Computed values

Measurements on MnNiO3 (R-3) find a saturation moment per atom of 0.14 μB (ilmenite, approximate, per formula unit). Calculations on ilmenite-type MnNiO₃ with r2SCAN+U yield a total magnetic moment per atom of 0.20 Bohr magnetons per atom.
Calculations on hexagonal ZnKP (#194) with r2SCAN yield a total magnetic moment per atom of 0.00 Bohr magnetons per atom.
Calculations on PaSi3 (Pm-3m) with r2SCAN yield a volume of 17.2 Å^3/atom.
Calculations on tetragonal Nb₅Te₄ (#87) with r2SCAN yield an energy width of the hyperbolic regime of 0.00 eV, a C* of 5, a L* value of 75, a CIE a* of 0.00, a b* of 5 and a minimum plasma energy over polarizations of 2.55 eV.
Calculations on orthorhombic Li₂VO₄H (#31) with r2SCAN yield a ρ_calc of 2.50 g/cc, an energy above the convex hull of competing phases of 39 meV atom⁻¹ and an atomisation energy per atom of 4.92 eV/atom.
With vdW-DF3-opt2, we obtain for orthorhombic SnInSeBr (#31) a volume of 29.1 Å^3/atom.
With r2SCAN, we obtain for monoclinic ordered Rb₀.₅Li₁.₅O (#12) a total magnetic moment per atom of 0.00 Bohr magnetons per atom.
Calculations on hexagonal BiAgNa₅As (#187) with r2SCAN yield a total magnetic moment per atom of 0.00 Bohr magnetons per atom.
With r2SCAN, for one domain at 0 K, we obtain for trigonal AlSrSiH (#156) an absolute value of the piezoelectric charge constant d33 along the c axis of 8.8 pC/N.
With HSE06, we obtain for cubic YLa₃O₄F₄ (#215) a calculated energy gap of 5.93 eV.
Calculations on TiGe2TeF6 (P1) with r2SCAN+rVV10 yield a total magnetic moment per atom of 0.00 Bohr magnetons per atom.
With r2SCAN, we obtain for MgNi3Be2 (P6/mmm) a ρ_calc of 5.38 g/cc, an atomisation energy per atom of 4.08 eV/atom and a DOS at the Fermi level of 0.388 per eV per atom.
Calculations on In2ZrBr6 (Fm-3m) with r2SCAN+rVV10 yield a volume of 31.5 Å^3/atom.
With DD-RSH-CAM with spin-orbit coupling, we obtain for monoclinic NaHSe (#11) a calculated energy gap of 4.64 eV.
In experiments on Lu5Ge3 (P63/mcm), the formation enthalpy is -744.8 kJ/mol (298.15 K). With r2SCAN, we obtain for Lu5Ge3 (P63/mcm) a ΔEf of -0.87 eV/atom.
With Boltzmann equation in PET-MAD, on a structure that the potential relaxed and DFT didn't, we obtain for orthorhombic InBiO₄ (#65) (temperature: 300) a directionally averaged lattice contribution to the thermal conductivity at room temperature (MLFF + BTE) of 18.68 W/(m K), a MLIP-BTE lattice thermal conductivity κL in the best-conducting direction at room temperature of 26.09 W/(m K), a smallest eigenvalue of κ_lat (ML potential, phonon BTE, T = 300 K) of 11.68 W/(m K), a highest-to-lowest directional ratio of lattice thermal conductivity κl at room temperature obtained by solving the BTE with a machine learning potential (MLP) of 2.23, a mean lattice contribution to the thermal conductivity at room temperature with all elements monoisotopic (Boltzmann equation, machine-learnt potential) of 18.70 W/(m K) and a mean relative phonon linewidth at room temperature (BTE, machine-learning potential) of 1.2 %.
Calculations on orthorhombic CrVB₂ (#38) with r2SCAN yield a volume of 8.6 Å^3/atom.
Calculations on cubic K₃SbS₄ (#217) with r2SCAN+rVV10 yield a ΔEf of -1.07 eV/atom.
Calculations on tetragonal TiZrGe (#139) with r2SCAN yield a ΔEf of -0.82 eV/atom.
With vdW-DF-cx, we obtain for orthorhombic NbO₂Br (#40) a ΔEf of -2.20 eV/atom.
With HSE06, we obtain for hexagonal VBaK₃S₅ (#186) a calculated energy gap of 0.91 eV.
With r2SCAN+rVV10, we obtain for trigonal PbAl₂Mg₂C₂ (#164) (non-spin-polarized) a volume of 14.9 Å^3/atom.
Calculations on cubic AlZnIrLi (#216) with PBE yield a ρ_calc of 8.78 g/cc, an energy above the convex hull of competing phases of 35 meV atom⁻¹, an atomisation energy per atom of 3.91 eV/atom and a DOS at the Fermi level of 0.33 per eV per atom.
With r2SCAN+rVV10, we obtain for hexagonal Hg₃Lu (#194) a volume of 22.0 Å^3/atom.
With r2SCAN+rVV10, we obtain for monoclinic InCa₂S₂Br₃ (#12) a total magnetic moment per atom of 0.00 Bohr magnetons per atom.
With HSE06, we obtain for rhombohedral CsGeF₃ (#160) a total magnetic moment per atom of 0.00 Bohr magnetons per atom.
Calculations on TiGeO4 (Pmn21) with r2SCAN (remark: without LO-TO splitting) yield a highest-frequency Γ mode without LO–TO splitting of 836 cm⁻¹.
With r2SCAN+rVV10, we obtain for orthorhombic BaSeHI (#19) a bulk modulus B0 of 28 GPa.
Calculations on RbTaWO6 (Imma) with r2SCAN+rVV10 yield a ΔEf of -2.72 eV/atom.
Calculations on rhombohedral Zr₂NCl₂ (#166) with rev-vdW-DF2 yield a calculated energy gap of 0.00 eV.
Calculations on cubic GeCl₄ (#217) with r2SCAN+rVV10 yield a calculated energy gap of 4.65 eV.
With r2SCAN, we obtain for tetragonal InPd₄Tb₃ (#123) a ρ_calc of 10.33 g/cc and a DOS at the Fermi level of 0.417 per eV per atom.